Calculated properties

[DFT-PBE] W₂SiN (space group P4/mmm, tetragonal), on the lattice of Nb2SiN: average nearest-neighbour interatomic distance = 2.398 Å, mean bond length between the W site and its 6 nearest neighbours = 2.410 Å
[DFT-r2SCAN] Sc₂Sn₂Se₅ (space group Cm, monoclinic): effective mass of electrons = 0.86 m0
[DFT-PBEsol] MnLaSi₂ (space group Cmcm, orthorhombic), -1% biaxial strain in the (010) plane: volume = 18 Å^3/atom [lab value: unstrained MnLaSi2 (Cmcm): volume 18.86 Å³/atom (293 K, diffraction)]
[DFT-r2SCAN] Co₆Pd₂GeSi₇ (space group Pm, monoclinic): volume = 12 Å^3/atom
[DFT-PBEsol] TaNb2VO10 (space group Pm), at 8 GPa (remark: doubtful): effective mass of electrons = 2.09 m0
[mBJ] Zr₂ScKO₆ (space group Amm2, orthorhombic): orientationally averaged effective hole mass (harmonic average) = 2.165 m0
[DFT-PBEsol] Ga₂Cd₃Pt₃ (space group Pmm2, orthorhombic), at 8 GPa: computed band-gap energy = 0.0 eV
[DFT-r2SCAN] InTi₂N MAX phase, +3% uniaxial strain along [0001]: density of states within about 0.2 eV of the Fermi energy = 0.470 states/eV per atom, energy relative to the unstrained structure = 7.478 meV atom⁻¹, uniaxial stress (tension positive) = 6.025 GPa
[DFT-PBEsol] LaPd2P2 (space group I4/mmm), +1.2% biaxial strain in the (001) plane: volume = 17 Å^3/atom
[DFT-r2SCAN] HfO2 (space group C2/m), +1.6% biaxial strain in the (100) plane, other dimensions held (remark: doubtful): orientationally averaged effective hole mass (harmonic average) = 5.202 m0
[DFT-PBE] Cr₂ZrHf₂Si₃ (space group Cmcm, orthorhombic): unit-cell parameter a = 3.555 Å, b-axis length = 10.90 Å, unit-cell edge length c = 13.23 Å
[DFT-PBEsol] Ta₂ScAlO₈ (space group P2, monoclinic), +3% uniaxial strain along [001], other dimensions held: effective mass of electrons = 1.64 m0
[PET-OMat-S (machine-learned potential)] Ni₃Pd₂Co (space group Amm2, orthorhombic), -3.6% biaxial strain in the (001) plane: volume = 12 Å^3/atom
[DFT-PBEsol] In₂Ni (space group P-3m1, trigonal): density of states within about 0.2 eV of the Fermi energy = 0.601 states/eV per atom, mean carrier speed at the Fermi energy = 6.011 10⁵ m/s
[HSEsol] bismuth selenide (Bi₂Se₃) (space group Pnma, orthorhombic): computed band-gap energy = 1.3 eV [lab value: Bi2Se3 (tetradymite, R-3m): band gap 0.27 eV (298 K)]
[PBE+U] Y2Mn2O7 (space group Fd-3m), spins ferromagnetic: highest spin magnetic moment among all atomic sites = 3.093 Bohr magnetons
[DFT-r2SCAN] Zn₅Se₄Te (space group I-4m2, tetragonal): volume = 24 Å^3/atom
[DFT-PBE] AlNiLa₂O₆ (space group R-3, rhombohedral): unit-cell parameter a = 5.474 Å, unit-cell edge length c = 13.18 Å, crystallographic density D_x = 6.693 g/cm³, average nearest-neighbour interatomic distance = 2.029 Å
[DFT-PBEsol] RuCo (space group P4/mmm, tetragonal): density of states within about 0.2 eV of the Fermi energy = 1.392 states/eV per atom, mean carrier speed at the Fermi energy = 4.022 10⁵ m/s, spin polarization near the Fermi level = 14.53 %, Hill shear modulus = 177.3 GPa, E_VRH = 444.6 GPa, C11 = 533.6 GPa
[PBE+U] CrRh₂Ba₃O₉ (space group P6₃/mmc, hexagonal): highest spin magnetic moment among all atomic sites = 2.770 Bohr magnetons
[LDA (VWN)] manganese distannide (MnSn₂) (space group I4/mcm, tetragonal), -1.5% biaxial strain in the (100) plane: net magnetization = 0.6 Bohr magnetons per atom
[PBE+D3] AlTlMg₂Cl₈ (space group Cmmm, orthorhombic), at 1 GPa (remark: doubtful): orientationally averaged effective hole mass (harmonic average) = 0.611 m0
[DFT-r2SCAN] SnCd₂S₃ (space group P-3m1, trigonal): lowest optical-branch frequency at the BZ center (negative for an imaginary mode) = 53.96 cm-1
[DFT-PBE] CoFeVGe (space group F-43m, cubic): unit-cell parameter a = 5.761 Å, crystallographic density D_x = 8.280 g/cm³, average nearest-neighbour interatomic distance = 2.495 Å, smallest first-neighbour distance of germanium = 2.495 Å, longest Ge bond length in the first coordination shell = 2.495 Å
[PW91] CsCl-type AuTi: net magnetization = 0.4 Bohr magnetons per atom
[DFT-r2SCAN] Ga4Te3Se (space group P3m1), +2% uniaxial strain along [0001]: orientationally averaged effective hole mass (harmonic average) = 0.308 m0
[revTPSS] B₂Nb₂SO₇ (space group Cm, monoclinic), -3% biaxial strain in the (010) plane: computed smallest direct gap = 1.280 eV
[PBEsol+D3(BJ)] SiGeC4As8 (space group P-43m): density of states within about 0.4 eV of the Fermi energy = 0.821 states/eV per atom
[DFT-r2SCAN] InCdScO₄ (space group Imma, orthorhombic), +1.5% uniaxial strain along [100]: effective mass of electrons = 0.28 m0
[DFT-PBE] VTa₃O₁₀ (space group Pm, monoclinic), -3% uniaxial strain along [010], other dimensions held (remark: doubtful: the cells may differ in a second way, such as a distortion that only some of them made, so their differences needn't come from the stated change): energy relative to the unstrained structure = 14.32 meV atom⁻¹, uniaxial stress (tension positive) = -10.24 GPa
[DFT-PBEsol] AlGaSb₂ (space group Pm, monoclinic), -1.6% uniaxial strain along [010]: computed band-gap energy = 0.4 eV
[vdW-DF2] ZrSeS (space group P3m1, trigonal): effective mass of electrons = 0.78 m0